Relaxed structures from a DFT study of Bi on Si's site in Si2CN4 (Aea2)

They can include metastable forms and reference structures, such as a clean host or a free molecule. Learned potentials proposed many of the starting structures, and made any amorphous part.

A periodic cell (BiC24N96Si47, charge +1), relaxed in r2SCAN with forces of up to 0.22 eV/Å left:
168
Lattice="0 -13.9259 0 0 0 -14.5487 10.9346 -6.963 -7.2743" pbc="T T T"
C 10.87 -7.294 -21.166
N 10.154 -16.896 -20.994
N 10.79 -20.122 -20.594
Si 7.643 -18.095 -19.374
Si 8.758 -9.802 -19.402
Si 10.366 -16.706 -19.295
N 8.425 -8.162 -19.204
C 8.178 -6.983 -19.17
N 7.938 -5.806 -19.095
C 10.925 -13.925 -18.99
N 10.688 -15.104 -18.936
N 10.276 -10.148 -18.661
N 6.14 -17.706 -18.632
N 8.864 -17.153 -18.601
N 7.53 -10.75 -18.649
Si 7.69 -11.122 -16.973
Si 4.945 -9.798 -16.967
Si 10.42 -9.774 -16.98
Si 5.986 -4.168 -16.962
Si 8.7 -16.769 -16.933
N 8.289 -15.151 -16.677
C 8.173 -13.951 -16.724
N 8.05 -12.751 -16.716
N 5.25 -8.172 -16.654
N 10.773 -8.142 -16.74
C 5.423 -6.98 -16.717
N 5.582 -5.787 -16.715
N 7.497 -17.76 -16.202
N 10.24 -17.096 -16.221
N 6.173 -10.757 -16.224
N 3.43 -10.216 -16.227
N 8.909 -10.151 -16.229
N 4.777 -3.193 -16.21
Si 8.753 -9.787 -14.552
Si 7.653 -18.092 -14.527
Si 4.926 -16.746 -14.539
Si 10.397 -16.736 -14.547
Bi 0.398 -11.479 -14.498
Si 6.027 -11.112 -14.543
Si 3.304 -9.841 -14.549
Si 2.245 -4.238 -14.54
N 0.04 -1.422 -14.358
N 5.248 -15.109 -14.282
N 10.758 -15.112 -14.273
C 5.437 -13.919 -14.301
C 10.933 -13.92 -14.314
N 5.611 -12.725 -14.262
N 2.759 -8.265 -14.284
N 8.361 -8.168 -14.288
C 2.736 -7.056 -14.327
C 8.185 -6.976 -14.284
N 2.702 -5.851 -14.316
N 8.004 -5.786 -14.215
N 6.147 -17.697 -13.778
N 8.877 -17.107 -13.81
N 7.543 -10.767 -13.8
N 4.832 -10.099 -13.804
N 10.269 -10.134 -13.803
N 0.702 -3.978 -13.788
N 3.411 -3.207 -13.792
N 2.246 -10.925 -13.715
Si 8.714 -16.734 -12.145
Si 7.684 -11.103 -12.119
Si 10.427 -9.787 -12.128
Si 4.962 -9.741 -12.12
Si 0.566 -4.184 -12.081
Si 5.994 -4.117 -12.102
Si 3.273 -2.805 -12.123
Si 2.269 -11.126 -12.009
N 2.865 -15.104 -11.912
N 8.33 -15.118 -11.852
C 8.185 -13.921 -11.87
N 5.335 -8.119 -11.864
C 5.466 -6.922 -11.864
C 2.752 -13.913 -11.775
N 8.038 -12.726 -11.819
N 10.818 -8.169 -11.835
N 5.593 -5.726 -11.798
N 0.224 -5.784 -11.693
N 2.629 -12.724 -11.588
N 7.521 -17.71 -11.362
N 10.243 -17.076 -11.421
N 0.698 -10.735 -11.38
N 6.169 -10.721 -11.377
N 8.909 -10.137 -11.378
N 2.073 -3.774 -11.361
N 4.792 -3.123 -11.366
N 3.451 -10.082 -11.349
Si 10.368 -16.75 -9.751
Si 7.664 -18.093 -9.693
Si 4.952 -16.706 -9.688
Si 0.532 -11.097 -9.688
Si 6.001 -11.077 -9.702
Si 8.763 -9.8 -9.702
Si 3.281 -9.733 -9.673
Si 2.232 -4.112 -9.681
C 0.003 -13.912 -9.469
N 10.806 -15.184 -9.36
N 5.336 -15.089 -9.413
C 5.485 -13.893 -9.449
N 0.16 -12.717 -9.414
N 5.639 -12.699 -9.42
N 8.49 -8.159 -9.396
N 2.905 -8.118 -9.387
C 8.258 -6.978 -9.439
C 2.766 -6.921 -9.422
N 8.054 -5.787 -9.406
N 2.63 -5.725 -9.394
N 2.051 -10.715 -8.954
N 7.514 -10.716 -8.952
N 10.256 -10.264 -8.959
N 0.708 -3.765 -8.952
N 6.163 -17.695 -8.94
N 8.912 -17.157 -8.919
N 4.796 -10.105 -8.941
N 3.436 -3.127 -8.941
Si 8.644 -16.702 -7.27
Si 2.207 -11.091 -7.281
Si 7.656 -11.093 -7.285
Si 10.432 -10 -7.288
Si 4.946 -9.763 -7.266
Si 0.548 -4.141 -7.282
Si 5.98 -4.14 -7.266
Si 3.272 -2.79 -7.263
N 8.143 -15.118 -7.094
C 8.099 -13.913 -7.09
N 2.879 -15.103 -6.97
C 2.735 -13.907 -7.026
N 2.589 -12.711 -7.017
N 8.041 -12.715 -7.032
N 5.326 -8.149 -6.964
C 5.451 -6.952 -7.023
N 0.17 -5.764 -7.02
N 5.577 -5.754 -7.018
N 7.506 -17.745 -6.511
N 0.689 -10.741 -6.533
N 6.161 -10.736 -6.52
N 8.914 -10.186 -6.527
N 3.428 -10.122 -6.534
N 2.065 -3.787 -6.534
N 4.788 -3.147 -6.515
Si 0.526 -11.12 -4.866
Si 3.279 -9.784 -4.859
Si 2.218 -4.166 -4.867
Si 4.931 -16.736 -4.834
Si 6.012 -11.106 -4.846
C 5.458 -13.921 -4.593
N 0.12 -12.733 -4.589
N 5.63 -12.727 -4.582
C 2.72 -6.989 -4.608
N 2.587 -5.793 -4.61
C 0.002 -0.008 -4.611
N 5.279 -15.111 -4.539
N 2.843 -8.189 -4.539
N 2.085 -10.82 -4.146
N 4.792 -10.137 -4.099
N 0.703 -3.814 -4.113
N 3.422 -3.204 -4.095
Si 2.266 -11.194 -2.487
Si 0.564 -4.212 -2.454
Si 3.265 -2.878 -2.419
N 2.861 -15.177 -2.174
C 0.044 -7.029 -2.182
N 0.223 -5.843 -2.206
C 2.698 -13.992 -2.14
N 2.501 -12.8 -2.019
N 0.671 -10.858 -1.917
N 2.058 -3.851 -1.664

A periodic cell (BiC24N96Si47, charge -3), relaxed in r2SCAN:
168
Lattice="0 -13.9259 0 0 0 -14.5487 10.9346 -6.963 -7.2743" pbc="T T T"
N 10.687 -8.197 -21.6
N 10.124 -16.46 -21.007
C 10.9 -7.668 -20.458
Si 7.697 -18.095 -19.399
Si 10.357 -16.589 -19.401
Si 8.706 -9.81 -19.417
N 8.169 -8.226 -19.181
C 8.118 -7.016 -19.189
N 7.988 -5.82 -19.132
C 10.925 -13.87 -18.875
N 10.696 -15.036 -18.666
N 6.15 -17.768 -18.638
N 8.874 -17.142 -18.598
N 7.529 -10.822 -18.65
N 10.228 -10.102 -18.646
Si 8.7 -16.785 -16.952
Si 7.69 -11.153 -16.975
Si 4.93 -9.869 -16.979
Si 10.382 -9.707 -16.979
Si 5.994 -4.215 -16.966
C 10.917 -20.827 -16.71
C 8.172 -13.974 -16.691
N 8.103 -12.767 -16.682
N 5.304 -8.235 -16.71
C 5.46 -7.042 -16.74
N 5.616 -5.845 -16.71
N 8.237 -15.176 -16.634
N 10.69 -8.088 -16.622
N 3.429 -10.267 -16.254
N 7.498 -17.783 -16.197
N 10.222 -17.086 -16.203
N 6.171 -10.814 -16.232
N 8.884 -10.152 -16.222
N 4.769 -3.255 -16.213
Bi 0.664 -12.39 -14.681
Si 4.923 -16.765 -14.551
Si 3.215 -9.878 -14.575
Si 7.652 -18.087 -14.518
Si 10.379 -16.724 -14.547
Si 6.001 -11.125 -14.546
Si 8.73 -9.793 -14.549
Si 2.208 -4.191 -14.517
N 2.937 -8.186 -14.44
C 2.781 -6.998 -14.364
N 5.339 -15.142 -14.346
N 10.709 -15.078 -14.279
C 5.485 -13.947 -14.325
C 10.918 -13.892 -14.337
N 8.338 -8.171 -14.282
C 8.182 -6.976 -14.273
N 5.662 -12.756 -14.247
N 2.661 -5.794 -14.239
N 8.018 -5.784 -14.196
N 6.138 -17.717 -13.775
N 8.869 -17.105 -13.793
N 2.081 -10.761 -13.75
N 7.528 -10.774 -13.801
N 4.803 -10.13 -13.836
N 10.246 -10.132 -13.789
N 0.682 -3.86 -13.787
N 3.407 -3.156 -13.794
N 0.162 -14.002 -12.197
Si 4.928 -9.756 -12.163
Si 8.732 -16.748 -12.11
Si 7.669 -11.104 -12.12
Si 2.176 -11.015 -12.121
Si 10.412 -9.773 -12.108
Si 0.533 -4.117 -12.097
Si 5.983 -4.127 -12.095
Si 3.271 -2.705 -12.131
N 8.323 -15.118 -11.88
N 3.079 -14.982 -11.89
C 8.188 -13.922 -11.879
N 5.399 -8.141 -11.934
C 5.491 -6.941 -11.898
C 2.834 -13.794 -11.832
N 8.05 -12.724 -11.823
N 10.806 -8.153 -11.846
N 5.59 -5.742 -11.802
N 2.69 -12.605 -11.682
N 0.228 -5.725 -11.724
N 7.506 -17.707 -11.361
N 10.243 -17.09 -11.401
N 6.146 -10.735 -11.397
N 0.662 -10.645 -11.372
N 8.891 -10.136 -11.377
N 3.42 -10.016 -11.377
N 2.038 -3.648 -11.365
N 4.771 -3.148 -11.363
Si 7.686 -18.064 -9.676
Si 10.473 -16.892 -9.666
Si 4.943 -16.716 -9.691
Si 5.991 -11.078 -9.719
Si 0.523 -11.047 -9.725
Si 8.747 -9.797 -9.69
Si 3.282 -9.699 -9.707
Si 2.198 -4.053 -9.707
N 5.277 -15.08 -9.457
C 5.446 -13.89 -9.475
C 8.184 -6.98 -9.47
C 2.767 -6.876 -9.458
N 7.947 -5.799 -9.459
N 2.559 -5.689 -9.476
N 10.902 -15.239 -9.441
N 0.202 -12.681 -9.378
N 5.607 -12.696 -9.43
N 8.395 -8.168 -9.447
N 2.987 -8.059 -9.373
N 7.507 -10.753 -8.964
N 2.042 -10.648 -8.965
N 4.799 -10.093 -8.968
N 0.687 -3.7 -8.951
N 6.164 -17.668 -8.938
N 8.932 -17.161 -8.941
N 10.239 -10.223 -8.948
N 3.428 -3.127 -8.928
N 7.819 -15.156 -7.445
Si 8.728 -16.643 -7.272
C 7.918 -13.973 -7.257
Si 7.667 -11.16 -7.29
Si 2.207 -11.037 -7.303
Si 10.402 -9.82 -7.271
Si 4.972 -9.75 -7.295
Si 0.538 -4.1 -7.289
Si 6.023 -4.105 -7.259
Si 3.278 -2.77 -7.253
C 2.754 -13.869 -7.051
N 2.602 -12.674 -7.07
C 5.492 -6.934 -7.054
N 0.192 -5.741 -7.063
N 2.911 -15.065 -6.977
N 7.999 -12.781 -7.031
N 5.396 -8.137 -7.016
N 5.579 -5.732 -7.035
N 3.445 -10.076 -6.57
N 7.53 -17.712 -6.512
N 6.153 -10.756 -6.544
N 0.695 -10.689 -6.546
N 8.887 -10.242 -6.519
N 2.044 -3.736 -6.521
N 4.783 -3.156 -6.502
Si 0.549 -11.067 -4.864
Si 6.022 -11.148 -4.873
Si 3.315 -9.776 -4.885
Si 2.192 -4.142 -4.854
Si 4.944 -16.778 -4.815
C 0.028 -13.917 -4.662
N 5.665 -12.785 -4.67
N 0.183 -12.726 -4.717
C 5.484 -13.972 -4.611
N 3.031 -8.132 -4.591
C 2.786 -6.955 -4.642
N 2.553 -5.772 -4.639
N 5.302 -15.159 -4.489
N 2.09 -10.718 -4.202
N 4.809 -10.19 -4.12
N 0.68 -3.81 -4.092
N 3.418 -3.214 -4.084
N 2.928 -12.832 -2.758
C 2.912 -13.999 -2.453
Si 2.256 -11.257 -2.54
Si 0.525 -4.23 -2.414
Si 3.25 -2.869 -2.401
C 0.074 -7.079 -2.198
N 0.189 -5.868 -2.195
N 2.918 -15.168 -2.129
N 0.71 -11.042 -1.96
N 2.039 -3.851 -1.661

A periodic cell (BiC24N96Si47, charge -2, atomic moments summing to 0.7 μB), relaxed in r2SCAN with forces of up to 0.12 eV/Å left:
168
Lattice="0 -13.9259 0 0 0 -14.5487 10.9346 -6.963 -7.2743" pbc="T T T"
N 10.812 -8.22 -21.567
N 10.206 -16.851 -21.038
C 10.908 -7.554 -20.495
Si 7.668 -18.081 -19.395
Si 10.391 -16.716 -19.406
Si 8.712 -9.79 -19.404
C 8.103 -6.996 -19.162
N 8.219 -8.199 -19.136
N 7.918 -5.807 -19.126
C 10.911 -13.924 -18.972
N 10.724 -15.108 -18.875
N 10.235 -10.116 -18.651
N 8.882 -17.152 -18.612
N 7.519 -10.791 -18.647
Si 8.719 -16.77 -16.964
Si 7.668 -11.127 -16.97
Si 4.913 -9.81 -16.962
Si 10.382 -9.738 -16.979
Si 5.986 -4.161 -16.967
C 10.922 -20.853 -16.703
N 8.31 -15.147 -16.678
C 8.177 -13.95 -16.715
N 8.035 -12.751 -16.684
N 5.269 -8.176 -16.703
N 10.693 -8.113 -16.675
C 5.44 -6.984 -16.737
N 5.608 -5.789 -16.712
N 7.494 -17.73 -16.206
N 10.234 -17.103 -16.213
N 6.154 -10.761 -16.224
N 3.407 -10.211 -16.234
N 8.879 -10.148 -16.221
N 4.76 -3.206 -16.214
Si 10.389 -16.734 -14.551
Bi 0.393 -12.194 -14.62
Si 7.65 -18.064 -14.532
Si 4.901 -16.758 -14.543
Si 5.989 -11.107 -14.545
Si 3.192 -9.91 -14.538
Si 8.724 -9.778 -14.549
Si 2.192 -4.233 -14.524
N 5.263 -15.126 -14.287
N 10.745 -15.096 -14.296
C 5.444 -13.933 -14.315
C 10.916 -13.904 -14.331
N 5.637 -12.743 -14.288
N 2.819 -8.254 -14.307
N 8.342 -8.154 -14.276
C 2.707 -7.057 -14.313
C 8.184 -6.959 -14.295
N 2.612 -5.848 -14.262
N 8.022 -5.765 -14.25
N 6.137 -17.7 -13.785
N 8.87 -17.089 -13.8
N 7.512 -10.748 -13.8
N 4.783 -10.127 -13.818
N 10.237 -10.127 -13.79
N 0.666 -3.907 -13.786
N 3.394 -3.213 -13.79
N 2.119 -10.929 -13.743
N 0.068 -13.715 -12.342
Si 8.729 -16.729 -12.119
Si 2.216 -11.121 -12.085
Si 7.666 -11.087 -12.12
Si 4.922 -9.763 -12.145
Si 10.404 -9.774 -12.11
Si 0.514 -4.166 -12.095
Si 5.987 -4.123 -12.108
Si 3.248 -2.784 -12.126
N 2.945 -15.075 -11.887
N 8.334 -15.102 -11.867
C 8.191 -13.906 -11.884
N 10.815 -8.157 -11.852
N 5.341 -8.141 -11.889
C 5.476 -6.944 -11.896
C 2.811 -13.878 -11.776
N 8.045 -12.709 -11.845
N 5.616 -5.748 -11.841
N 0.159 -5.762 -11.702
N 2.737 -12.686 -11.597
N 7.504 -17.689 -11.368
N 10.243 -17.076 -11.403
N 0.69 -10.729 -11.36
N 6.148 -10.728 -11.384
N 3.419 -10.07 -11.37
N 8.884 -10.119 -11.369
N 2.029 -3.742 -11.363
N 4.763 -3.162 -11.366
Si 7.67 -18.052 -9.688
Si 10.447 -16.841 -9.685
Si 4.925 -16.717 -9.695
Si 0.536 -11.089 -9.701
Si 5.999 -11.078 -9.708
Si 8.748 -9.781 -9.681
Si 3.272 -9.736 -9.702
Si 2.19 -4.101 -9.693
C 5.451 -13.894 -9.464
C 8.183 -6.966 -9.467
N 7.976 -5.779 -9.464
N 10.855 -15.204 -9.416
N 5.249 -15.082 -9.443
N 5.643 -12.705 -9.422
N 8.382 -8.154 -9.419
N 2.928 -8.106 -9.396
C 2.742 -6.917 -9.438
N 2.564 -5.724 -9.411
N 0.213 -12.711 -9.33
N 7.51 -10.735 -8.952
N 4.793 -10.104 -8.959
N 6.151 -17.669 -8.943
N 8.914 -17.146 -8.946
N 2.05 -10.693 -8.95
N 10.248 -10.187 -8.938
N 0.678 -3.733 -8.947
N 3.414 -3.147 -8.935
Si 8.751 -16.712 -7.261
N 8.06 -15.137 -7.254
Si 2.205 -11.066 -7.284
Si 7.667 -11.121 -7.277
Si 4.956 -9.751 -7.287
Si 10.418 -9.82 -7.254
Si 0.521 -4.116 -7.279
Si 5.999 -4.104 -7.263
Si 3.256 -2.788 -7.26
C 8.052 -13.941 -7.15
C 5.46 -6.929 -7.052
N 2.87 -15.089 -6.998
C 2.732 -13.89 -7.038
N 2.596 -12.693 -7.017
N 8.018 -12.739 -7.002
N 5.334 -8.128 -7.015
N 0.151 -5.746 -7.034
N 5.578 -5.73 -7.033
N 3.437 -10.099 -6.556
N 7.509 -17.712 -6.515
N 0.687 -10.718 -6.539
N 6.155 -10.73 -6.528
N 8.884 -10.185 -6.516
N 2.032 -3.761 -6.518
N 4.77 -3.143 -6.509
Si 0.533 -11.082 -4.86
Si 6.005 -11.111 -4.856
Si 3.291 -9.776 -4.879
Si 4.915 -16.746 -4.822
Si 2.183 -4.147 -4.846
N 0.139 -12.723 -4.653
C 0.01 -13.919 -4.64
C 5.434 -13.928 -4.604
N 5.639 -12.743 -4.636
N 2.925 -8.153 -4.593
C 2.741 -6.964 -4.633
N 2.56 -5.773 -4.616
N 5.221 -15.112 -4.512
N 2.085 -10.76 -4.191
N 6.144 -17.701 -4.088
N 4.791 -10.145 -4.104
N 0.669 -3.809 -4.091
N 3.401 -3.204 -4.082
Si 2.232 -11.177 -2.519
N 2.793 -12.79 -2.449
Si 0.513 -4.21 -2.413
Si 3.23 -2.866 -2.399
C 2.806 -13.985 -2.305
C 0.024 -7.044 -2.186
N 0.127 -5.836 -2.183
N 2.833 -15.18 -2.116
N 0.695 -10.954 -1.906
N 2.035 -3.871 -1.661

A periodic cell (BiC12N48Si23, charge -2, atomic moments summing to 0.6 μB), relaxed in r2SCAN with forces of up to 0.22 eV/Å left:
84
Lattice="10.9346 0 0 5.4673 -6.963 -7.2743 5.4673 6.963 -7.2743" pbc="T T T"
C 16.413 0.067 -14.309
N 13.857 -1.108 -11.915
N 19.302 -1.198 -11.846
C 19.109 -0.005 -11.814
C 13.702 0.082 -11.787
N 18.882 1.174 -11.67
N 13.527 1.262 -11.609
Si 7.711 -4.062 -9.717
Si 13.174 -4.145 -9.74
Si 10.471 -2.775 -9.711
Si 15.93 -2.813 -9.684
Si 16.982 2.839 -9.693
Si 11.507 2.886 -9.705
Si 8.777 4.187 -9.695
Si 14.25 4.151 -9.68
N 10.878 -1.141 -9.489
C 10.963 0.063 -9.517
N 11.037 1.268 -9.485
N 16.073 -1.125 -9.42
C 16.368 0.039 -9.436
N 16.644 1.217 -9.389
N 17.179 -3.689 -9.085
N 11.682 -3.75 -8.953
N 14.408 -3.264 -8.955
N 8.971 -3.123 -8.963
N 7.563 3.218 -8.943
N 13.031 3.16 -8.938
N 15.76 3.789 -8.937
N 10.301 3.86 -8.938
Si 11.501 -4.082 -7.265
Si 14.26 -2.887 -7.274
Si 8.775 -2.816 -7.267
Si 7.735 2.848 -7.275
Si 13.154 2.781 -7.263
Si 15.909 4.14 -7.259
Si 10.458 4.203 -7.264
Bi 5.873 -5.102 -7.081
N 13.797 -1.247 -7.117
C 13.628 -0.057 -7.087
C 8.255 0.029 -7.051
N 14.523 -6.37 -7.048
N 11.009 -5.691 -7.018
N 8.352 -1.17 -7.039
N 13.437 1.136 -7.006
N 8.163 1.236 -7.002
N 10.859 5.826 -6.994
C 15.253 6.613 -6.994
N 5.243 5.755 -6.903
N 7.744 -3.862 -6.481
N 13.008 -3.807 -6.499
N 15.708 -3.202 -6.496
N 10.357 -3.024 -6.539
N 6.216 3.181 -6.541
N 11.651 3.206 -6.52
N 14.398 3.71 -6.531
N 8.928 3.859 -6.54
Si 4.96 -2.806 -4.883
Si 6.055 2.856 -4.865
Si 14.256 4.15 -4.876
Si 8.776 4.232 -4.865
Si 13.178 -4.159 -4.824
Si 7.746 -4.083 -4.835
Si 10.466 -2.753 -4.84
Si 11.506 2.886 -4.824
C 5.457 0.044 -4.653
N 5.213 -1.134 -4.644
C 10.957 0.069 -4.575
N 5.682 1.231 -4.608
N 11.062 1.269 -4.573
N 10.841 -1.131 -4.516
N 13.074 3.153 -4.156
N 11.667 -3.742 -4.088
N 6.237 -3.644 -4.07
N 3.471 -3.2 -4.068
N 8.97 -3.126 -4.073
N 7.557 3.259 -4.125
N 4.84 3.821 -4.114
N 10.288 3.892 -4.129
N 7.923 1.146 -2.45
C 8.15 -0.024 -2.3
N 2.933 -1.144 -2.202
C 2.806 0.06 -2.214
N 2.672 1.256 -2.155
N 8.339 -1.207 -2.148

A periodic cell (BiC12N48Si23, charge -2, atomic moments summing to 0.7 μB), relaxed in r2SCAN with forces of up to 0.21 eV/Å left:
84
Lattice="10.9346 0 0 5.4673 -6.963 -7.2743 5.4673 6.963 -7.2743" pbc="T T T"
C 16.382 0.07 -14.287
C 19.149 0.043 -11.887
N 19.013 1.241 -11.885
N 19.291 -1.154 -11.834
N 13.852 -1.111 -11.804
C 13.63 0.078 -11.781
N 13.411 1.258 -11.679
Si 7.69 -4.146 -9.688
Si 13.138 -4.109 -9.665
Si 10.386 -2.781 -9.67
Si 16.92 2.795 -9.675
Si 11.431 2.873 -9.677
Si 14.186 4.154 -9.653
Si 15.905 -2.874 -9.649
Si 8.694 4.183 -9.63
N 10.772 -1.148 -9.456
C 10.905 0.049 -9.457
N 16.318 -1.241 -9.382
C 16.473 -0.05 -9.436
N 16.642 1.147 -9.436
N 11.034 1.247 -9.402
N 17.081 -3.923 -9.06
N 11.62 -3.734 -8.921
N 14.358 -3.158 -8.92
N 8.878 -3.127 -8.929
N 7.478 3.2 -8.893
N 12.944 3.205 -8.913
N 15.671 3.692 -8.905
N 10.216 3.819 -8.894
Bi 5.516 -5.036 -7.263
Si 11.459 -4.066 -7.238
Si 8.691 -2.826 -7.229
Si 14.182 -2.719 -7.241
N 13.535 -1.137 -7.217
Si 7.671 2.825 -7.219
Si 13.103 2.87 -7.236
Si 15.888 4.071 -7.232
Si 10.371 4.208 -7.232
C 13.518 0.058 -7.097
N 11.084 -5.701 -6.972
N 8.363 -1.156 -7.041
C 8.261 0.038 -7.032
N 8.186 1.246 -6.967
N 5.485 5.65 -7.038
N 10.753 5.838 -6.991
N 13.483 1.257 -6.933
N 7.594 -3.778 -6.458
N 12.971 -3.727 -6.493
N 10.272 -3.078 -6.51
N 6.129 3.049 -6.476
N 11.6 3.26 -6.49
N 14.346 3.81 -6.5
N 8.848 3.866 -6.487
N 15.632 -2.879 -6.442
Si 7.643 -4.064 -4.844
Si 13.132 -4.086 -4.824
Si 10.386 -2.779 -4.819
Si 4.885 -2.718 -4.805
Si 6.007 2.829 -4.784
Si 11.458 2.865 -4.814
Si 8.726 4.227 -4.806
Si 14.202 4.178 -4.832
N 11.072 1.23 -4.674
C 10.932 0.035 -4.615
N 10.79 -1.161 -4.548
C 5.445 0.048 -4.387
N 5.684 1.229 -4.405
N 5.21 -1.126 -4.281
N 11.601 -3.78 -4.073
N 6.114 -3.711 -4.068
N 7.515 3.246 -4.062
N 12.994 3.208 -4.103
N 4.783 3.826 -4.08
N 10.237 3.837 -4.083
N 3.381 -3.14 -4.017
N 8.884 -3.132 -4.043
N 2.861 1.242 -2.278
C 2.845 0.04 -2.184
C 8.161 0.009 -2.163
N 7.98 1.202 -2.178
N 8.3 -1.189 -2.089
N 2.9 -1.159 -2.04
N 11.063 0.135 -1.74
C 11.016 -0.626 -0.819

A periodic cell (BiC12N48Si23, charge +1), relaxed in HSE06 with forces of up to 0.11 eV/Å left:
84
Lattice="10.9346 0 0 5.4673 -6.963 -7.2743 5.4673 6.963 -7.2743" pbc="T T T"
C 16.355 0.028 -14.346
C 10.877 -0.269 -14.002
N 10.804 0.851 -13.484
N 13.726 -1.177 -11.938
N 19.32 -1.186 -11.921
C 19.117 -0.002 -11.92
N 18.912 1.176 -11.876
C 13.663 0.015 -11.828
N 13.589 1.205 -11.67
Si 7.728 -4.191 -9.785
Si 15.829 -2.754 -9.778
Si 13.161 -4.148 -9.709
Si 10.426 -2.808 -9.726
Si 11.47 2.819 -9.72
Si 16.963 2.806 -9.747
Si 8.73 4.126 -9.696
Si 14.224 4.165 -9.696
C 10.922 0.009 -9.477
C 16.435 0.001 -9.483
N 11.124 1.19 -9.454
N 16.678 1.167 -9.505
N 10.716 -1.172 -9.447
N 16.201 -1.173 -9.399
N 17.078 -3.81 -9.204
N 11.651 -3.765 -8.969
N 8.917 -3.24 -8.979
N 12.976 3.218 -8.975
N 15.716 3.694 -8.971
N 10.25 3.783 -8.968
N 14.383 -3.181 -8.947
N 7.509 3.182 -8.949
Bi 5.894 -4.438 -7.278
Si 11.481 -4.136 -7.293
Si 8.784 -2.847 -7.302
Si 14.131 -2.742 -7.293
Si 7.699 2.748 -7.296
Si 13.12 2.855 -7.302
Si 15.901 3.957 -7.304
Si 10.386 4.169 -7.298
N 8.259 -1.265 -7.063
N 13.652 -1.155 -7.09
C 8.205 -0.065 -7.102
C 13.57 0.04 -7.091
N 8.14 1.13 -7.096
N 5.476 5.583 -7.112
N 10.693 5.809 -7.052
N 11.069 -5.75 -7.043
N 13.473 1.229 -7.041
N 10.303 -3.117 -6.551
N 8.873 3.769 -6.559
N 14.38 3.771 -6.554
N 7.703 -3.915 -6.474
N 13 -3.799 -6.548
N 15.639 -2.978 -6.478
N 6.169 3.019 -6.527
N 11.626 3.238 -6.547
Si 13.143 -4.148 -4.87
Si 10.434 -2.759 -4.869
Si 11.46 2.863 -4.88
Si 8.708 4.171 -4.9
Si 14.232 4.154 -4.887
Si 7.744 -4.153 -4.773
Si 4.927 -2.771 -4.785
Si 6.021 2.785 -4.828
N 10.8 -1.133 -4.609
C 10.924 0.059 -4.636
N 11.046 1.252 -4.607
N 5.296 -1.172 -4.451
C 5.467 0.012 -4.475
N 5.633 1.196 -4.429
N 13.021 3.153 -4.165
N 10.244 3.878 -4.172
N 6.174 -3.78 -4.132
N 11.639 -3.746 -4.128
N 3.422 -3.204 -4.084
N 8.925 -3.115 -4.099
N 7.541 3.171 -4.111
N 4.81 3.804 -4.133
N 2.924 -1.184 -2.212
C 2.68 -0.022 -2.156
C 8.27 0.015 -2.154
N 8.46 -1.167 -2.108
N 8.105 1.204 -2.132
N 2.403 1.152 -2.03

A periodic cell (BiC12N48Si23, charge -1), relaxed in HSE06:
84
Lattice="10.9346 0 0 5.4673 -6.963 -7.2743 5.4673 6.963 -7.2743" pbc="T T T"
C 16.36 0.027 -14.364
C 10.937 -0.419 -13.387
N 10.988 0.491 -12.626
N 13.766 -1.162 -11.981
N 19.259 -1.201 -11.892
C 19.079 -0.013 -11.923
N 18.851 1.163 -11.908
C 13.718 0.028 -11.827
N 13.697 1.215 -11.627
Si 7.671 -4.105 -9.785
Si 15.878 -2.738 -9.758
Si 13.166 -4.118 -9.724
Si 10.418 -2.797 -9.735
Si 11.49 2.83 -9.718
Si 16.952 2.874 -9.731
Si 8.752 4.161 -9.721
Si 14.221 4.176 -9.713
N 10.733 -1.156 -9.484
N 16.047 -1.072 -9.521
C 10.928 0.028 -9.485
C 16.348 0.084 -9.515
N 16.635 1.246 -9.456
N 11.115 1.21 -9.399
N 17.14 -3.637 -9.14
N 11.653 -3.745 -8.984
N 8.928 -3.232 -8.987
N 14.39 -3.177 -8.969
N 7.527 3.218 -8.964
N 13.005 3.199 -8.97
N 10.268 3.811 -8.975
N 15.736 3.821 -8.974
Bi 5.802 -4.862 -7.356
Si 11.465 -4.115 -7.311
Si 8.695 -2.911 -7.298
Si 14.203 -2.798 -7.288
Si 7.687 2.76 -7.31
Si 13.156 2.838 -7.298
Si 15.927 4.143 -7.29
Si 10.403 4.16 -7.301
N 11.063 -5.749 -7.104
N 8.236 -1.278 -7.07
N 13.76 -1.177 -7.084
C 8.169 -0.08 -7.119
C 13.635 0.014 -7.081
N 8.1 1.123 -7.124
N 5.435 5.729 -7.056
N 13.498 1.205 -7.026
N 10.714 5.805 -7.034
N 12.978 -3.786 -6.555
N 10.262 -3.133 -6.564
N 6.165 3.071 -6.556
N 11.641 3.222 -6.559
N 8.892 3.753 -6.565
N 14.391 3.785 -6.569
N 7.631 -3.987 -6.506
N 15.66 -3.165 -6.503
Si 13.139 -4.142 -4.875
Si 4.953 -2.839 -4.867
Si 10.414 -2.763 -4.89
Si 6.018 2.793 -4.867
Si 11.468 2.875 -4.88
Si 8.724 4.178 -4.907
Si 14.231 4.152 -4.906
Si 7.735 -4.177 -4.822
N 10.785 -1.126 -4.662
C 10.91 0.067 -4.665
N 5.284 -1.189 -4.601
C 5.474 -0.009 -4.586
N 11.025 1.26 -4.617
N 5.658 1.178 -4.512
N 13.038 3.138 -4.202
N 10.252 3.884 -4.172
N 6.206 -3.76 -4.106
N 11.639 -3.716 -4.128
N 3.443 -3.221 -4.098
N 8.915 -3.114 -4.118
N 7.537 3.186 -4.129
N 4.81 3.803 -4.143
N 2.948 -1.145 -2.264
N 8.341 -1.164 -2.18
C 2.679 0.021 -2.222
C 8.213 0.026 -2.198
N 8.084 1.22 -2.161
N 2.39 1.189 -2.127
